First-principles data

formula	symmetry	case	functional	remark	result	experimental value
monoclinic ZnMgCs2STe2	#8	-	r2SCAN	doubtful	m_e* 0.40 m_0	-
orthorhombic MoBaO4	#63	-	r2SCAN	-	compression modulus 41 GPa	MoBaO4 (scheelite, I41/a): bulk modulus = 56 GPa (high-pressure synchrotron powder X-ray diffraction)
tetragonal Ga2ZnMgSr	#119	+0.75% biaxial strain in the (110) plane	HSE06	-	calculated VBM–CBM gap 0.00 eV	-
K2AgNbO4	I-4	-	PBEsol	without LO-TO splitting	highest optical phonon frequency at Γ 795 cm^-1	-
orthorhombic Al2CuAg	#67	-	HSE06	-	calculated VBM–CBM gap 0.00 eV	-
monoclinic Bi2GaInS2	#8	-	r2SCAN+D3(BJ)	-	highest Γ-point phonon frequency of the simulation cell 293.8 cm^-1; InBiS–GaBiS mixing energy (C2/m endmembers as reference) 4.252 meV/atom	-
tetragonal Al2In3P5	#119	+2% biaxial strain in the (001) plane	r2SCAN+D4	-	strain energy 6.138 meV/atom; average in-plane stress (tensile positive) 2.069 GPa	-
monoclinic BiSAt	#11	+4.5% uniaxial strain along [100]	HSE06+D3(BJ)	-	calculated VBM–CBM gap 1.88 eV	-